Within r2SCAN meta-GGA, Hf<sub>6</sub>AlP<sub>2</sub> (hafnium aluminum phosphide) (P-62m) is found to have a volume of 18.6 A^3/atom.
In experiments on NbNiP2 (Pnma), the volume is 13.78 Å³/atom (diffraction). NbNiP<sub>2</sub> (niobium nickel phosphide) (P6<sub>3</sub>/mmc) was studied in r2SCAN meta-GGA, where its volume equals 14.0 A^3/atom.
Within r2SCAN+rVV10, Pd<sub>3</sub>As<sub>2</sub>S<sub>8</sub> (P-3m1) is found to have a volume of 23.6 A^3/atom.
Li2ScInCl6 (R-3) was studied in r2SCAN+rVV10, where its volume equals 25.8 A^3/atom.
Within r2SCAN meta-GGA, intermetallic CaTi<sub>2</sub>Ga<sub>4</sub> (I4/mmm) is found to have a volume of 17.9 A^3/atom.
Within r2SCAN meta-GGA, Mo2Fe3Co (P63/mmc) is found to have a volume of 12.8 A^3/atom.
Within r2SCAN meta-GGA, Y2CuP (Amm2) is found to have a volume of 20.9 A^3/atom.
Within r2SCAN meta-GGA, WNaSbO<sub>6</sub> (Imma) is found to have a volume of 15.0 A^3/atom.
Measurements on K3SbN3O9F3 (Cmc21) find a volume of 15.19 Å³/atom (diffraction). Within r2SCAN meta-GGA, K<sub>3</sub>SbN<sub>3</sub>O<sub>9</sub>F<sub>3</sub> (Cmc2<sub>1</sub>) is found to have a volume of 15.0 A^3/atom.
WTa<sub>3</sub>SeS<sub>7</sub> (R3m) was studied in r2SCAN+rVV10, where its volume equals 19.5 A^3/atom.
BaAgMnSe<sub>3</sub> (barium silver manganese selenide) (P2<sub>1</sub>/m) was studied in r2SCAN meta-GGA, where its volume equals 24.9 A^3/atom.
As measured, HoH2 (Fm-3m) has a volume of 11.48 Å³/atom (diffraction). HoH2 (Fm-3m) was studied in r2SCAN meta-GGA, where its volume equals 11.3 A^3/atom.
Within r2SCAN meta-GGA, L21 GaHfPd<sub>2</sub> is found to have a volume of 16.2 A^3/atom.
Within r2SCAN meta-GGA, Zr<sub>2</sub>TiNi<sub>4</sub>Sb<sub>4</sub> (zirconium titanium nickel antimonide) (I-42m) is found to have a volume of 19.5 A^3/atom.
Within r2SCAN meta-GGA, K<sub>3</sub>SmEr<sub>2</sub>O<sub>6</sub> (potassium samarium erbium oxide) (C2/m) is found to have a volume of 16.1 A^3/atom.
Measurements on Cs2KMn(CN)6 (P21/c) find a volume of 22.13 Å³/atom (293 K, diffraction). Within r2SCAN meta-GGA, Cs2KMn(CN)6 (P21/c) is found to have a volume of 22.1 A^3/atom.